| compound | space group | system | theory | remark | result | experiment |
|---|---|---|---|---|---|---|
| Ni₃La | R-3m, No. 166 | -1% (0001) biaxial strain | PBEsol | - | relative change in the (0001) interplanar spacing 0.898 % | - |
| Li₅SbO | F-43m, No. 216 | at the lattice parameters of Li₅BiO | PBEsol | - | calculated minimum direct band gap 0.706 eV | - |
| Gd₂ErLi₂₀As₆ | Fm-3m, No. 225 | - | PBE+U | - | formation energy -0.41 eV per atom | - |
| AlBN₂ | P-6m2, No. 187 | 2 GPa | PW91 | - | calculated minimum direct band gap 2.195 eV | - |
| MgCd2HgS4 | Cm | - | TPSS | doubtful: it includes the strain energy of another functional's geometry | formation energy -0.70 eV per atom | - |
| AgLiCS₃ | Cc, No. 9 | - | PBE+D3(BJ) | - | direction-averaged hole mass m_h (harmonic mean) 1.021 m0 | - |
| SrSeS | Cc | - | MACE-MPA-0 (machine-learned potential) | - | formation energy -1.33 eV per atom | - |
| WSnSe4 | P-6m2 | - | rev-vdW-DF2 | - | D_calc 7.422 g/cm³; mean NN distance 2.657 Å; lattice constant a 3.514 Å; unit cell dimension c 12.94 Å; Se-site bond length averaged over the 3 nearest neighbours 2.657 Å | - |
| PbSc₂SrO₆ | P4/mmm, No. 123 | 2 GPa | LDA (VWN) | - | density of states N(E) averaged over approximately E_F ± 0.2 eV 0.970 states/eV per atom | - |
| NbSnSr₂O₆ | P4/mmm, No. 123 | - | r²SCAN | - | formation energy -2.78 eV per atom | - |
| ordered Ge₀.₁₂₅Si₀.₈₇₅C | Cm, No. 8 | - | PBE0@PBE | - | calculated minimum direct band gap 3.864 eV | - |
| PdPtSe₂S₂ | P2₁, No. 4 | under uniaxial strain of +3% in the [100] direction | HSE06 | - | calculated minimum direct band gap 1.551 eV | - |
| NbCuO₃ | Cc, No. 9 | - | r²SCAN | - | atomic volume 11.0 A^3/atom | NbCuO3 (C2/m): volume = 13.54 Å³/atom (diffraction) |
| Fe₂Ba₂OS₂F₂ | I4/mmm, No. 139 | - | RPBE | - | density of states N(E) averaged over approximately E_F ± 0.2 eV 0.338 states/eV per atom; spin polarisation near the Fermi level -63.47 %; maximum site-projected spin moment 3.475 Bohr magnetons | - |
| SmMn5Ga7 | Imm2 | - | PBE | - | lattice constant a 5.174 Å; unit-cell parameter b 8.704 Å; unit cell dimension c 8.774 Å | - |
| WSSe | Cm, No. 8 | -0.8% (100) biaxial strain | PBE+D3(BJ) | - | atomic volume 18.4 A^3/atom | - |